Computed values

ZnCo2O4 (Fd-3m) by r²SCAN+U -> volume 9 Å³/atom
B1 Se2 Ta2 (P63/mmc) by r²SCAN+D4 -> volume 19 Å³/atom
Pt4Ga3Al (R3) by DFT (r2SCAN) -> volume 15 Å³/atom
Li3Ba2F7 (lithium barium fluoride) (P-421m) by DFT (r2SCAN) -> volume 15 Å³/atom
KIO3 (P-421c) by DFT (r2SCAN) -> volume 18 Å³/atom; vs experiment: KIO3 (P1): volume 17.76 Å³/atom (diffraction)
BiZnO3 (bismuth zinc oxide) (R-3), NM calculation by DFT (r2SCAN) -> volume 14 Å³/atom
Al3 As1 S1 Se2 (Amm2) by r²SCAN+rVV10 -> volume 24 Å³/atom
Li2IrN (P4/mmm) by DFT (r2SCAN) -> volume 16 Å³/atom
Na2Be3Al2F14 (sodium beryllium aluminum fluoride) (P21) by r²SCAN+rVV10 -> volume 13 Å³/atom
MoH2 (P63mc) by DFT-PBE -> volume 7 Å³/atom
As1 La1 O1 Rh1 (P4/nmm) by DFT (r2SCAN) -> volume 18 Å³/atom
half-Heusler MnPtSb by DFT-PBE -> volume 20 Å³/atom; vs experiment: volume 19.81 Å³/atom (diffraction)
F8 N1 Sb1 (Cm) by r²SCAN+D4 -> volume 15 Å³/atom
Li2PoO3 (C2/m) by DFT (r2SCAN) -> volume 12 Å³/atom
As2 O3 Sr3 Te3 (R3m) by r²SCAN+rVV10 -> volume 25 Å³/atom
Ba2IrNbO6 (barium iridium niobium oxide) (P4/mmm) by DFT (r2SCAN) -> volume 13 Å³/atom
HP3-silicon disulfide by r²SCAN+D4 -> volume 22 Å³/atom; vs experiment: volume 21.34 Å³/atom (diffraction)
K2Sn(OH)6 (potassium stannate trihydrate) (R-3) by r²SCAN+rVV10 -> volume 10 Å³/atom; vs experiment: volume 10.55 Å³/atom (diffraction)
rock-salt cobalt monohydride by DFT (r2SCAN) -> volume 7 Å³/atom
CaMg2PdAg2 intermetallic (P-3m1) by DFT-PBEsol -> volume 19 Å³/atom
KBa2Au3 intermetallic (P-3m1) by DFT-PBE -> volume 32 Å³/atom
TiPd3 (I4/mmm) by DFT (r2SCAN) -> volume 15 Å³/atom; vs experiment: TiPd3 (Pm-3m): volume 13.94 Å³/atom (diffraction)
Li2CdOCl2 (Cmc21) by DFT (r2SCAN) -> volume 18 Å³/atom
SrLa4Ti4O15 (strontium lanthanum titanium oxide) (P3c1) by DFT (r2SCAN) -> volume 12 Å³/atom
SrFe2P2 (strontium iron phosphide) (I4/mmm) by r²SCAN+rVV10 -> volume 17 Å³/atom
Cl1 F5 H4 (I4) by r²SCAN+D4 -> volume 14 Å³/atom
KNaAu2H6 (potassium sodium gold hydride) (P4/m) by DFT (r2SCAN) -> volume 14 Å³/atom
K3VSe4 (potassium vanadium selenide) (I-43m) by DFT (r2SCAN) -> volume 31 Å³/atom
Au4HgPbSb2 (Pm) by DFT (r2SCAN) -> volume 25 Å³/atom
YBi3O6 (yttrium bismuth oxide) (Pmn21) by DFT (r2SCAN) -> volume 17 Å³/atom
LiHf2TiN4 (lithium hafnium titanium nitride) (I-4m2) by DFT (r2SCAN) -> volume 11 Å³/atom
BaPbF6 (barium hexafluoroplumbate) (Cmme) by r²SCAN+rVV10 -> volume 15 Å³/atom; vs experiment: BaPbF6 (R-3m): volume 15.08 Å³/atom (diffraction)